| compound | symmetry | case | experimental value | theory | remark | volume [Å³/atom] |
|---|---|---|---|---|---|---|
| SrHfO3 | Cmcm | (001) plane strained biaxially by +3% | - | r2SCAN-L | - | 14.0 |
| GaAl3N3P | Amm2 | under an applied pressure of 6 GPa | - | r2SCAN+D3(BJ) | - | 12.3 |
| Ag3AuS2 | R-3m | - | Ag3AuS2 (P4132): volume = 19.13 Å³/atom (diffraction) | PBEsol | - | 24.6 |
| Mg2Y3Li | P4/mmm | - | - | MACE-MPA-0 (machine-learned potential) | - | 27.0 |
| GeSi4C | Cm | - | - | PBEsol | - | 16.6 |
| CsCd2GaSe4 | I-42m | - | - | LDA | doubtful: a reported test of magnetic order or of stability may not show what is said of it | 27.9 |
| Ga2AlP2Sb | P3m1 | - | - | PBEsol+D3 | - | 22.7 |
| Ga2Se2Te | I41md | (100) plane strained biaxially by +3% | unstrained Ga2Se2Te (I41md): volume = 28.26 Å³/atom (diffraction) | BLYP | - | 35.0 |
| NiCuAl | Cmcm | - | - | HSE06 | - | 11.8 |
| YRu2B2 | I4/mmm | - | - | MS1 | - | 14.7 |
| HfTaAsP | P63mc | - | - | r²SCAN | - | 17.8 |
| Cs2HgPo2 | C2/m | +1% uniaxial strain along [001] | - | PBEsol | - | 51.3 |
| BaLi4As2 | R-3m | - | - | PET-OMat-S (machine-learned potential) | - | 20.9 |
| antiperovskite Y3InC | - | - | - | PBEsol | - | 23.0 |
| Rb3LaCl6 | C2/m | - | - | optB88-vdW | - | 36.6 |
| MoZn8 | I4/mmm | - | - | HSE06 | - | 14.6 |
| half-Heusler NaCdAs | - | - | NaCdAs (Pnma): volume = 22.71 Å³/atom (diffraction) | r²SCAN | - | 23.4 |
| Sc3PdGa3Ge2 | P-62m | - | - | LDA | - | 16.5 |
| Ag3CuAl2 | P3m1 | - | - | OFR2 | - | 15.6 |
| KIrSe2 | P-3m1 | - | - | LDA | - | 22.2 |
| SrIn2SnO6 | R3 | - | - | r2SCAN50 | - | 13.1 |
| Cd7HgTe8 | P3m1 | - | - | PBEsol | - | 34.2 |
| TiRu2Ge | Fm-3m | - | - | PET-MAD-S 1.6 (machine-learned potential) | - | 13.8 |
| Ru3As10P2 | P-1 | - | - | PBEsol | - | 18.2 |
| ordered Cs0.5Rb0.5Se | Pmc21 | - | - | PET-OMAD-S+D3(BJ) (machine-learned potential) | - | 31.6 |
| In2Ga2BAs5 | I-4m2 | +1.5% strain applied along the [110] axis | - | HISS | - | 22.6 |
| Mg2Sc2MoWO8 | C2/m | +0.75% strain applied along the [010] axis | - | r²SCAN | not the ground state | 11.7 |
| Co3Al2Ge2 | Immm | (100) plane strained biaxially by -1% | - | CHGNet 0.3.0 (machine-learned potential) | - | 12.9 |
| PdIn | R-3m | - | - | vdW-DF3-opt2 | - | 18.2 |
| AgF2 | P21/c | (001) plane strained biaxially by +1% | unstrained AgF2 (Pbca): volume = 13.80 Å³/atom (diffraction) | PBEsol | - | 15.0 |
| Na2O | Fm-3m | - | volume = 14.25 Å³/atom (diffraction) | PBEsol | - | 14.1 |
| TaTiCN | Imm2 | - | - | r²SCAN | - | 10.7 |